When tetragonal S2Si (#122) (-1.5% biaxial strain in the (001) plane) is calculated with r2SCAN, the calculated smallest direct gap is 3.630 eV.

We ran PBE on AlBP2 (#160) (-0.5% biaxial strain in the (11-20) plane) and found that its calculated smallest direct gap is 1.406 eV.

When BaSe (NaCl structure, Fm-3m) at ambient pressure is measured, the smallest direct gap is 3.66 eV (2 K, at X). When rocksalt BaSe (#225) (at 1 GPa) is calculated with PBE, the calculated smallest direct gap is 2.085 eV.

In experiments on unstrained AlAs (F-43m), the smallest direct gap is 3.0 eV (298 K). We ran GW (G0W0@PBE) on cubic AlAs (-0.75% biaxial strain in the (001) plane) and found that its calculated smallest direct gap is 3.027 eV.

We ran HSE06@PBE on KZnAs (P63/mmc) (+1.5% uniaxial strain along [0001], other dimensions held) and found that its calculated smallest direct gap is 1.159 eV.

When Be2CaP2 (#164) is calculated with HSE06, the calculated smallest direct gap is 2.211 eV.

When AsB2N (#115) is calculated with HSE06, the calculated smallest direct gap is 0.783 eV.

When TlBiS2 (R-3m) is measured, the band gap is 0.4 eV. When TlBiS2 (R-3m) is calculated with HSE06, the calculated smallest direct gap is 0.666 eV.

Measurements on SiO2 (P42/mnm) find an optical gap of 8.75 eV (single crystal, 290 K, optical absorption threshold). When α-quartz SiO2 (P3121) is calculated with HSE06@PBE, the calculated smallest direct gap is 7.971 eV.

We ran HSE06@PBE on double perovskite Ba2O6WZn (at 2 GPa) and found that its calculated smallest direct gap is 4.963 eV.

When Al2InN3 (#119) (on the lattice of GaAl2N3) is calculated with PBE, the calculated smallest direct gap is 2.164 eV.

When orthorhombic FeSe2 (at 2 GPa) is calculated with HSE06, the calculated smallest direct gap is 2.097 eV.